First-principles data

Calculations on O3-CrKS2 with DFT-r2SCAN yield a max. atomic spin moment m_s of 3.097 Bohr magnetons. When it is measured, the ordered moment is 3.04 μB (powder, for Cr, neutron diffraction).